Simulation summary

CdBe3Te4 (Cm) was studied in DFT (PBEsol), where its harmonic mean of the directional hole effective masses equals 0.355 mₑ, its modulus of rigidity (Hill average) equals 28.17 GPa, its VRH-averaged elastic modulus E equals 71.90 GPa, its polycrystalline Poisson's ratio ν (Hill average) equals 0.276 and its vL (polycrystal) equals 4.103 km/s.
Within mBJ, Mg₂GaAl₃O₈ (Cm, no. 8) is found to have a harmonic mean of the directional hole effective masses of 1.792 mₑ.
BeSrF4 (Pmmn) was studied in DFT (LDA) (remark: doubtful), where its harmonic mean of the directional hole effective masses equals 4.370 mₑ.
Within WC, HfTi₃O₈ (Cmmm, no. 65) is found to have a harmonic mean of the directional hole effective masses of 2.517 mₑ.
α-quartz-type gallium(III) arsenate (P3₁21, no. 152) (-0.8% uniaxial strain along [11-20]) was studied in DFT (PBEsol) (remark: doubtful), where its harmonic mean of the directional hole effective masses equals 3.485 mₑ.
beta-lithium metagallate was studied in DFT (PBEsol), where its harmonic mean of the directional hole effective masses equals 1.062 mₑ.
In3GaS6 (R3) (+3% biaxial strain in the (0001) plane, other dimensions held) was studied in DFT (r2SCAN), where its harmonic mean of the directional hole effective masses equals 0.758 mₑ, its energy relative to the unstrained structure equals 23.72 meV per atom and its average in-plane stress (σxx + σyy)/2 (tensile > 0) equals 5.564 GPa.
Within optB86b-vdW, Pb2HfTiO6 (P4/mmm) (at 3 GPa) is found to have a harmonic mean of the directional hole effective masses of 0.440 mₑ.
Sc₂Ge₂Te₅ (P-3m1, no. 164) (at 4 GPa) was studied in DFT (PBE) (remark: doubtful: the gap is so narrow that the bands may be inverted), where its harmonic mean of the directional hole effective masses equals 0.297 mₑ.
perovskite KZnF3 (Pm-3m) (+2% uniaxial strain along [001], other dimensions held) was studied in rSCAN (remark: doubtful), where its harmonic mean of the directional hole effective masses equals 1.136 mₑ.
wurtzite aluminium nitride (-0.8% biaxial strain in the (10-10) plane) was studied in r2SCAN+D3(BJ), where its harmonic mean of the directional hole effective masses equals 0.688 mₑ, its energy relative to the unstrained structure equals 1.780 meV per atom and its average in-plane stress (σxx + σyy)/2 (tensile > 0) equals -3.493 GPa.
lithium bisulfide (Pmc2₁, no. 26) was studied in DFT (PBE), where its harmonic mean of the directional hole effective masses equals 0.986 mₑ.
BST 50/50 (I4mm, no. 107) was studied in DFT (PBE) (remark: doubtful), where its harmonic mean of the directional hole effective masses equals 1.261 mₑ.
wurtzite boron monoarsenide was studied in DFT (r2SCAN), where its harmonic mean of the directional hole effective masses equals 0.280 mₑ.
Within DFT (PBEsol), TlGaSeTe (P4/mbm, no. 127) is found to have a harmonic mean of the directional hole effective masses of 0.435 mₑ and an energy relative to the Fmmm ordering of -4.371 meV per atom.
Within DFT (LDA), Pb₂CaWO₆ (Fm-3m, no. 225) (remark: doubtful) is found to have a harmonic mean of the directional hole effective masses of 1.858 mₑ.
Within PW91, CuPt-ordered InGaP₂ (R3m, no. 160) (+0.5% uniaxial strain along [0001]) is found to have a harmonic mean of the directional hole effective masses of 0.130 mₑ, an energy relative to the unstrained structure of 0.222 meV per atom and a uniaxial tensile stress (negative in compression) of 0.617 GPa.
Within WC, ScInGa2O6 (P3m1) (remark: doubtful) is found to have a harmonic mean of the directional hole effective masses of 1.017 mₑ.
GeSi₃O₈ (C2/m, no. 12) (-1% uniaxial strain along [001]) was studied in DFT (PBE), where its harmonic mean of the directional hole effective masses equals 1.270 mₑ.
AlBN₂ (P3m1, no. 156) (+1% biaxial strain in the (0001) plane) was studied in DFT (PBE), where its harmonic mean of the directional hole effective masses equals 0.815 mₑ.
AlB₂N₃ (R32, no. 155) (at 1 GPa) was studied in rVV10, where its harmonic mean of the directional hole effective masses equals 0.930 mₑ.
CdZnW2O8 (P2) was studied in DFT (PBE) (remark: doubtful), where its harmonic mean of the directional hole effective masses equals 1.240 mₑ.
Within LAK, spinel cadmium aluminum oxide (Fd-3m, no. 227) (remark: doubtful) is found to have a harmonic mean of the directional hole effective masses of 0.812 mₑ.
In₂GaBAs₄ (I-4, no. 82) (-1% biaxial strain in the (100) plane) was studied in DFT (PBEsol), where its harmonic mean of the directional hole effective masses equals 0.084 mₑ, its energy relative to the unstrained structure equals 1.781 meV per atom and its average in-plane stress (σxx + σyy)/2 (tensile > 0) equals -1.193 GPa.
GaAlInB₅N₈ (Pm, no. 6) (-0.75% biaxial strain in the (001) plane) was studied in DFT (PBEsol), where its harmonic mean of the directional hole effective masses equals 0.973 mₑ, its energy relative to the unstrained structure equals 1.153 meV per atom and its average in-plane stress (σxx + σyy)/2 (tensile > 0) equals -2.950 GPa.
Pb₂F₂ClBr (P4mm, no. 99) (-1.5% uniaxial strain along [100]) was studied in DFT (PBE) (remark: doubtful), where its harmonic mean of the directional hole effective masses equals 1.446 mₑ.
Sc₂AlGaO₆ (R3, no. 146) was studied in DFT (PBEsol) (remark: doubtful), where its harmonic mean of the directional hole effective masses equals 1.249 mₑ.
Ga2AlAs3 (Cm) was studied in DFT (PBE), where its harmonic mean of the directional hole effective masses equals 0.097 mₑ and its energy relative to the Imm2 ordering equals -0.233 meV per atom.
YSc₃AlN₅ (Cm, no. 8) was studied in MS2, where its harmonic mean of the directional hole effective masses equals 0.445 mₑ.
WZ gallium monoarsenide was studied in DFT (r2SCAN), where its harmonic mean of the directional hole effective masses equals 0.137 mₑ, its modulus of rigidity (Hill average) equals 46.73 GPa, its VRH-averaged elastic modulus E equals 115.5 GPa, its stiffness matrix element C11 equals 140.5 GPa and its stiffness matrix element C12 equals 46.01 GPa. Experimentally, GaAs (F-43m) has a hole mass of 0.5 m_e (averaged) and a shear modulus of 46.6 GPa. Experimentally, GaAs (zincblende, F-43m) has a Young's modulus of 120 GPa.
Within PW91, Ga₂AlN₃ (P3m1, no. 156) (+3% uniaxial strain along [11-20], other dimensions held) is found to have a harmonic mean of the directional hole effective masses of 0.450 mₑ, an energy relative to the unstrained structure of 10.64 meV per atom and a uniaxial tensile stress (negative in compression) of 9.607 GPa.
ZrO2 (Pca21) (+3% biaxial strain in the (100) plane, other dimensions held) was studied in DFT (PBE), where its harmonic mean of the directional hole effective masses equals 1.848 mₑ, its energy relative to the unstrained structure equals 29.34 meV per atom and its average in-plane stress (σxx + σyy)/2 (tensile > 0) equals 13.25 GPa.